We ran r2SCAN on hcp elemental iron [P6₃/mmc] (+1% uniaxial strain along [1-100]) and found that its a-axis lattice constant is 2.450 angstrom, its lattice parameter c is 3.838 angstrom, its density is 9.352 g/cc, its mean NN distance is 2.381 angstrom, its shortest Fe nearest-neighbour distance is 2.381 angstrom and its distance from Fe to its farthest first-shell neighbor is 2.450 angstrom. As measured, unstrained Fe (Fe I, Im-3m) has a density of 7.84 g/cm³. When C20H16Br4FeS8Se8 [P-1] is calculated with rVV10, the a-axis lattice constant is 6.629 angstrom, the lattice parameter b is 8.118 angstrom, the lattice parameter c is 33.23 angstrom, the density is 2.833 g/cc, the mean NN distance is 1.474 angstrom and the shortest H nearest-neighbour distance is 1.091 angstrom. We ran r2SCAN on Nb3Mo5 [Imm2] and found that its a-axis lattice constant is 3.200 angstrom, its lattice parameter b is 4.524 angstrom, its lattice parameter c is 18.14 angstrom, its density is 9.588 g/cc and its mean NN distance is 2.738 angstrom. When Sn2PtS3Se3 [P3m1] (-0.5% uniaxial strain along [1-100]) is calculated with HSE06+D3, the a-axis lattice constant is 3.674 angstrom, the lattice parameter c is 17.78 angstrom, the density is 6.098 g/cc, the mean NN distance is 2.542 angstrom, the shortest Se nearest-neighbour distance is 2.477 angstrom and the distance from Se to its farthest first-shell neighbor is 2.664 angstrom. When Ga₄Al₂N₃AsP₂ [R3] (+1.6% biaxial strain in the (0001) plane) is calculated with r2SCAN, the a-axis lattice constant is 6.169 angstrom, the lattice parameter c is 17.48 angstrom, the density is 4.426 g/cc, the mean NN distance is 2.085 angstrom, the shortest Al nearest-neighbour distance is 2.056 angstrom and the distance from Al to its farthest first-shell neighbor is 2.075 angstrom. We ran r2SCAN on SrHgGeSe4 [Ama2] (at 3 GPa) and found that its a-axis lattice constant is 10.62 angstrom, its lattice parameter b is 10.51 angstrom, its lattice parameter c is 6.632 angstrom, its density is 6.073 g/cc, its mean NN distance is 2.484 angstrom and its shortest Sr nearest-neighbour distance is 3.111 angstrom. As measured, SrHgGeSe4 (Ama2) has a = 10.838, b = 10.746, c = 6.638 Å (293 K, diffraction, on the paper's own axes). As measured, SrHgGeSe4 (orthorhombic, Ama2) at ambient pressure has a density of 5.814 g/cm³ (153 K, calculated from the unit cell). We ran HSE06 on NaLiMgZrSe4 [P2/m] (-1.5% uniaxial strain along [100]) and found that its a-axis lattice constant is 6.611 angstrom, its lattice parameter b is 3.909 angstrom, its lattice parameter c is 7.068 angstrom, its density is 4.423 g/cc, its mean NN distance is 2.728 angstrom and its shortest Zr nearest-neighbour distance is 2.666 angstrom. We ran PBEsol on elemental bismuth-IV [Cmce] (-0.75% biaxial strain in the (010) plane) and found that its a-axis lattice constant is 11.25 angstrom, its lattice parameter b is 6.715 angstrom, its lattice parameter c is 6.488 angstrom, its density is 11.33 g/cc, its mean NN distance is 3.291 angstrom and its shortest Bi nearest-neighbour distance is 3.253 angstrom. In the lab, Bi (Cmce) shows a = 4.53, c = 4.87 Å (film, 1 layer, 295 K, STM, on the paper's own axes). In the lab, unstrained Bi (A7, R-3m) shows a density of 9.8 g/cm³ (293 K).